Calculated properties

## ScTlS2 [P63/mmc], Sn substituting for Sc, 12.5% Sn
PBE results
cell parameter a: 3.826 Å
c-axis lattice parameter: 14.99 Å
average distance from the dopant site to its 6 nearest neighbors: 2.681 Å
per-atom volume change ΔV/V_0: 1.404 %

## KLaTe₂ [No. 166]
PBE results
cell parameter a: 4.722 Å
c-axis lattice parameter: 24.67 Å
experimental value: a = 4.66, c = 24.41 Å